DFT results

According to DFT-r2SCAN, the (11-20) surface of theta-TaN in P-6m2 (5.9 Å film) has a density of electronic states g(E) within roughly 0.2 eV on either side of the Fermi level of 0.539 states/eV per atom.
At the DFT-PBE level, CdTi(100) surface in #129 (8.6 Å film) shows a work function of 3.36 eV.
According to DFT-r2SCAN, ilmenite-type GeMgO3(0001) surface (9.3 Å film) has an E_vac − E_CBM of 1.27 eV.
According to rev-vdW-DF2, Hf3Se5S in P31m has a bulk modulus K of 38 GPa.
According to DFT-r2SCAN, Cd2HgS5Zn2(11-20) surface in #160 (4.0 Å film) has a surface energy of 0.31 J/m².
At the DFT (LDA) level, ordered Sc0.5Al0.5N in #156 shows a computed direct band gap of 3.101 eV.
According to DFT-HSE06, BInNP(11-20) surface in #160 (5.1 Å film) has a computed direct band gap of 0.876 eV.
At the DFT-r2SCAN level, neutral interstitial rubidium in Br2Cl3Cs3IRb3 in #35 (36-atom cell, from the pure elements) (remark: doubtful: it includes the strain energy of another functional's geometry) shows a formation energy of 3.79 eV.
At the PBE+D3(BJ) level, a nanosheet of ordered Zr0.75Hf0.25Se2 in #25 (1 layer) shows an E_vac − E_CBM of 5.00 eV.
At the DFT-PBEsol level, a mercury-for-indium substitution (site 3 of 4) in ordered In0.875Al0.125N in #111 (7.14% Hg) (remark: doubtful) shows a net spin magnetic moment per cell of 0.259 μB and a largest on-site spin moment of 0.046 μB.
At the DFT (LDA) level, a sheet of CaNiPI in R3m (2 layers) shows a density of electronic states g(E) within roughly 0.2 eV on either side of the Fermi level of 0.826 states/eV per atom and a largest on-site spin moment of 0.000 μB.
At the DFT-r2SCAN level, beta-N4Sn3(0001) surface (8.6 Å film) shows an E_vac − E_CBM of 5.60 eV.
According to DFT-PBE, Ge2Pt(100) surface in #58 (11.5 Å film) has a density of electronic states g(E) within roughly 0.2 eV on either side of the Fermi level of 0.489 states/eV per atom.
At the MACE-MPA-0 (machine-learned potential) level, Cu3Au-type Cu3Pt shows an E_form of -0.14 eV per atom. In the lab, it shows a formation enthalpy of -43.19 kJ/mol, or -0.1119 eV/atom (powder, direct synthesis calorimetry).
At the SevenNet-l3i5 (machine-learned potential) level, a carbon-for-nitrogen substitution (site 5 of 5) in ordered Hf0.25Zr0.75N in #2 (1 in 16) shows an energy of substitution of 1.33 eV.
At the DFT-PBE level, Cl6KPtRb in #216 shows a mean electronic dielectric constant ε∞ of 3.331, a direction-averaged n(0) of 1.825 and an optical anisotropy Δn (ne − no) of 0.000.
According to DFT-r2SCAN, NbO4V(100) surface in #119 (7.8 Å film) (remark: doubtful: it includes the strain energy of another functional's geometry) has a surface energy of 0.79 J/m².
At the revPBE+D3 level, Cd2Hg2S5Zn(100) surface in #44 (4.1 Å film) shows an E_vac − E_CBM of 3.78 eV.
According to DFT-PBEsol, a neutral As-on-Al antisite (site 2 of 5) in Ga3Al5As4Sb4 in P3m1 (48-atom cell) has a computed energy gap between occupied and unoccupied states of 0.000 eV.
According to DFT-PBEsol, a neutral boron vacancy defect (next to 2 B and 1 C) in B3C5Cs in #38 (36-atom cell, from the pure elements) has a formation energy of 2.22 eV.
At the r²SCAN+rVV10 level, PSb2Y3 in #71 (remark: doubtful: it includes the strain energy of another functional's geometry) shows a mixing enthalpy with respect to Fm-3m YSb and Fm-3m YP of 52.51 meV atom⁻¹.
According to DFT-PBE, a niobium-for-zirconium substitution in BCZr2 in #166 (1 in 14) has an energy of substitution of -0.08 eV.
At the DFT-r2SCAN level, the (11-20) surface of NiP2O6 in P-31m (9.0 Å film) (remark: not the ground state) shows a magnetic moment of 0.22 μB per atom.
At the DFT-PBE level, neutral interstitial titanium in O6Pb2TiZr in #99 (30-atom cell) shows a greatest distance moved by any host atom of 1.470 Å.